Simulation summary

With PBEsol, we obtain for CdZnGa4O8 (F-43m) a ν_VRH of 0.339, an isotropic aggregate VP of 6.465 km/s, a speed of sound (shear waves, polycrystal) of 3.194 km/s and a ΘD (elastic) of 480.3 K.
With PBEsol, we obtain for cubic ordered Ba0.5Sr0.5ZrO3 (Fm-3m) a ν_VRH of 0.254, an isotropic aggregate VP of 7.088 km/s, a speed of sound (shear waves, polycrystal) of 4.070 km/s and a ΘD (elastic) of 553.7 K.
In the lab, SrZrO3 (Pnma) shows a Poisson's ratio of 0.25. With PBEsol, we obtain for cubic perovskite SrZrO3 a ν_VRH of 0.259, an isotropic aggregate VP of 7.386 km/s, a speed of sound (shear waves, polycrystal) of 4.212 km/s and a ΘD (elastic) of 576.5 K.
Experimentally, NbN (Fm-3m) has a Poisson's ratio of 0.26 (sound velocity) and a Debye temperature of 363 K (calorimetric, heat capacity). Experimentally, NbN (hexagonal epsilon-NbN, P63/mmc) has a longitudinal speed of sound of 8.77 km/s (ceramic, 300 K, ultrasonic interferometry) and a transverse speed of sound of 4.91 km/s (ceramic, 300 K, ultrasonic interferometry). With r2SCAN, we obtain for cubic NbN a ν_VRH of 0.329, an isotropic aggregate VP of 7.723 km/s, a speed of sound (shear waves, polycrystal) of 3.902 km/s and a ΘD (elastic) of 590.5 K.
With optB88-vdW, we obtain for cubic BiGaO3 a ν_VRH of 0.269, an isotropic aggregate VP of 5.731 km/s, a speed of sound (shear waves, polycrystal) of 3.223 km/s and a ΘD (elastic) of 466.4 K.
When Si (Fd-3m) is measured, the Poisson's ratio is 0.22 (polycrystal, polysilicon), the Vickers hardness is 11.7 GPa (175 g load), the longitudinal speed of sound is 8433 m/s (diamond structure), the transverse speed of sound is 5.34 km/s and the Debye temperature is 658 K (diamond, below 4 K). Calculations on diamond cubic Si with rSCAN yield a ν_VRH of 0.210, an empirically estimated Vickers hardness of 10.53 GPa, an isotropic aggregate VP of 9.043 km/s, a speed of sound (shear waves, polycrystal) of 5.479 km/s and a ΘD (elastic) of 663.3 K.
Calculations on cubic Ca2TiMnO6 (Fm-3m) with PBEsol (remark: not the ground state) yield a ν_VRH of 0.260, an isotropic aggregate VP of 8.943 km/s, a speed of sound (shear waves, polycrystal) of 5.090 km/s and a ΘD (elastic) of 763.2 K.
As measured, PbSe (Fm-3m) has a Poisson's ratio of 0.291 (isotropic average of measured elastic constants), a longitudinal speed of sound of 3220 m/s (NaCl type), a transverse speed of sound of 1750 m/s (300 K, ultrasonic pulse-echo) and a Debye temperature of 156 K (0 K). With PBE, we obtain for clausthalite (PbSe) a ν_VRH of 0.255, an isotropic aggregate VP of 3.245 km/s, a speed of sound (shear waves, polycrystal) of 1.860 km/s and a ΘD (elastic) of 198.1 K.
With PBE, we obtain for Ba2TiSnO6 (Fm-3m) a ν_VRH of 0.239, an isotropic aggregate VP of 6.500 km/s, a speed of sound (shear waves, polycrystal) of 3.809 km/s and a ΘD (elastic) of 524.5 K.
With PBE, we obtain for cubic FeCo (Pm-3m) (keeping the TiCo lattice) a ν_VRH of 0.226, an isotropic aggregate VP of 4.891 km/s, a speed of sound (shear waves, polycrystal) of 2.910 km/s and a ΘD (elastic) of 405.4 K.
With PBE, we obtain for CsCl-type LiAg (Pm-3m) a ν_VRH of 0.356.
With r2SCAN, we obtain for cubic LiGa3 (Pm-3m) a ν_VRH of 0.307, an isotropic aggregate VP of 4.047 km/s, a speed of sound (shear waves, polycrystal) of 2.136 km/s and a ΘD (elastic) of 281.2 K.